First-principles data

trigonal ZnNi₄Mn₇F₂₄ (space group P312, trigonal) / r²SCAN+U / average volume per atom: 12.1 Å^3/atom
orthorhombic Ce₂B₃C₅ (space group Amm2, orthorhombic) / r2SCAN / average volume per atom: 10.8 Å^3/atom
CuSe (space group C2/c) / HSE06 / average volume per atom: 23.3 Å^3/atom; vs experiment: CuSe (P63/mmc): volume = 19.31 Å³/atom (diffraction)
MgIr3B2 (space group P6222) / r2SCAN / average volume per atom: 12.5 Å^3/atom
trigonal Na₂Sr₂Ir₂O₉ (space group P321, trigonal) / r2SCAN / average volume per atom: 12.6 Å^3/atom
VMoReB6 (space group P3m1) / r2SCAN / average volume per atom: 8.8 Å^3/atom
triclinic ordered ZrI₀.₅Br₀.₅Cl (space group P-1, triclinic) / r²SCAN+rVV10 / average volume per atom: 25.7 Å^3/atom
pyrophanite (MnTiO3) (space group R-3) / r²SCAN+rVV10 / average volume per atom: 10.7 Å^3/atom; vs experiment: volume = 10.89 Å³/atom (diffraction)
rhombohedral LiNi₃Ga₂O₈ (space group R-3m, rhombohedral) / r2SCAN / average volume per atom: 9.4 Å^3/atom
tetragonal BaZnBi₂ (space group I4/mmm, tetragonal) / r2SCAN / average volume per atom: 32.4 Å^3/atom
hexagonal tripotassium phosphide (space group P6₃/mmc, hexagonal) / HSEsol / average volume per atom: 34.0 Å^3/atom
monoclinic Na₂Ag₂F₉ (space group Cm, monoclinic) / r2SCAN / average volume per atom: 12.8 Å^3/atom
orthorhombic BaCu₂O₃ (space group Cmmm, orthorhombic) / r2SCAN / average volume per atom: 14.9 Å^3/atom
Ca2Tb3GeSi2 (space group Cmcm) / r2SCAN / average volume per atom: 25.7 Å^3/atom
NaCl-type thorium monoarsenide / PBEsol / average volume per atom: 26.3 Å^3/atom; vs experiment: volume = 26.62 Å³/atom (diffraction)
monoclinic Na₄FeO₂F₃ (space group C2/m, monoclinic) / r²SCAN+U / average volume per atom: 11.4 Å^3/atom
orthorhombic (NH₄)₂B₄O₇·H₂O (space group Fdd2, orthorhombic) / r²SCAN+rVV10 / average volume per atom: 7.7 Å^3/atom
orthorhombic HoCuF₄ (space group Cmmm, orthorhombic) / r²SCAN+rVV10 / average volume per atom: 13.1 Å^3/atom
tetragonal Mn₂FeCo (space group P4/mmm, tetragonal) / r2SCAN / average volume per atom: 12.5 Å^3/atom
trigonal NaTlPdF₆ (space group P-31c, trigonal) / r2SCAN / average volume per atom: 14.2 Å^3/atom
tetragonal Cs₂ZnCoO₄ (space group I-4, tetragonal) / r2SCAN / average volume per atom: 18.2 Å^3/atom
rhombohedral Ca₈NiP (space group R3m, rhombohedral) / r2SCAN / average volume per atom: 36.1 Å^3/atom
K3TcO2F3 (space group P4/mmm) / r2SCAN / average volume per atom: 15.8 Å^3/atom
tetragonal K₃Zn₂F₇ (space group I4/mmm, tetragonal) / r2SCAN / average volume per atom: 14.4 Å^3/atom; vs experiment: volume = 14.54 Å³/atom (diffraction)